Calculated properties

Experimentally, unstrained BaO2 (I4/mmm) has a volume of 16.52 Å³/atom (diffraction). r2SCAN meta-GGA predicts that CaC2-type BaO₂ (under biaxial strain of -1.5% in the (110) plane) has an atomic volume of 16.2 Å³/atom. r2SCAN meta-GGA gives BeMgCd₂Te₄ in P4̄2m an atomic volume of 31.3 Å³/atom. GGA-PBEsol gives AgCuZnSiSe₄ in I4̄ (under biaxial strain of -1% in the (100) plane) an atomic volume of 21.9 Å³/atom. r2SCAN meta-GGA gives V5Al in Cmmm (at 5 GPa) an atomic volume of 13.2 Å³/atom. r2SCAN meta-GGA gives Na2SrPbI6 in R3 an atomic volume of 42.1 Å³/atom. PET-OMat-S (machine-learned potential) predicts that Cu₄SnAs₁₀ in R3m has an atomic volume of 23.2 Å³/atom. SOGGA predicts that VWCr₂ in Fm3̄m has an atomic volume of 12.7 Å³/atom. GGA-PBEsol predicts that Sc₂AlN₃ in Pmmn has an atomic volume of 10.3 Å³/atom. PET-OMAD-S (machine-learned potential) gives Mo₇Au in P4/mmm an atomic volume of 15.5 Å³/atom. r2SCAN meta-GGA gives Mg₃Zn₂S₅ in C2/m an atomic volume of 17.1 Å³/atom. GAM predicts that Ti₃Pb in P6₃/mmc has an atomic volume of 18.8 Å³/atom. r2SCAN meta-GGA gives Ti₄CAs₂N in P3̄m1 an atomic volume of 13.0 Å³/atom. In experiments on BiPO4 (P21/m), the volume is 13.44 Å³/atom (diffraction). optB86b-vdW predicts that BiPO₄ in Cmcm has an atomic volume of 13.3 Å³/atom. HSE06 hybrid DFT predicts that BaAu₂GaGe in F222 has an atomic volume of 23.3 Å³/atom. Experimentally, unstrained Na3Sb (P63/mmc) has a volume of 29.48 Å³/atom (diffraction). r2SCAN meta-GGA predicts that cubic Na₃Sb (-0.5% axial strain in the [001] direction) has an atomic volume of 25.8 Å³/atom. r2SCAN+rVV10 predicts that YOs₂P₂ in I4/mmm has an atomic volume of 15.7 Å³/atom. r2SCAN meta-GGA gives NbWSiC3 in P3m1 (+0.8% biaxial strain in the (10-10) plane) an atomic volume of 12.5 Å³/atom. In the lab, ZrGeO4 (I41/a) shows a volume of 10.41 Å³/atom (diffraction). MACE-MPA-0 (machine-learned potential) gives ZrGeO₄ in Cmmm an atomic volume of 11.5 Å³/atom. As measured, MgGa2 (P63/mmc) has a volume of 19.01 Å³/atom (diffraction). HSE06 hybrid DFT predicts that MgGa₂ in R3̄m has an atomic volume of 21.6 Å³/atom. r2SCAN+D3(BJ)-ATM predicts that Rb2CdF4 in I4/mmm (+0.8% biaxial strain in the (001) plane) has an atomic volume of 19.3 Å³/atom. GGA-PBEsol gives NaHfS₂ in R3̄m an atomic volume of 18.9 Å³/atom. GGA-PBEsol gives ScAgO₂ in P6₃/mmc (under biaxial strain of +0.5% in the (0001) plane) an atomic volume of 13.6 Å³/atom. optPBE-vdW gives PdAl₂ in I4/mmm an atomic volume of 15.5 Å³/atom. optB88-vdW predicts that CsRbSe₂ in Pmc2₁ has an atomic volume of 35.7 Å³/atom. PET-MAD-S 1.6 (machine-learned potential) gives ZnHg₃S₄ in Amm2 an atomic volume of 24.3 Å³/atom. HISS predicts that CuPtCd₄ in P4/mmm has an atomic volume of 21.3 Å³/atom. GGA-PBEsol gives Al₇P₂As₃N₂ in R3m an atomic volume of 18.3 Å³/atom. In experiments on Ba2ZrO4 (I4/mmm), the volume is 17.16 Å³/atom (diffraction). DFT-LDA predicts that Ruddlesden-Popper Ba2ZrO4 in I4/mmm has an atomic volume of 16.2 Å³/atom. vdW-DF3-opt2 gives In5PAs3Sb in R3m an atomic volume of 29.6 Å³/atom. r2SCAN meta-GGA predicts that Ga₄PAs₃ in I4̄2m has an atomic volume of 22.1 Å³/atom. SevenNet-0 (machine-learned potential) predicts that TaAsSe in Pbcm has an atomic volume of 19.1 Å³/atom. SCAN+rVV10 gives InAl₃P₄ in P4̄m2 (under 2 GPa) an atomic volume of 21.0 Å³/atom.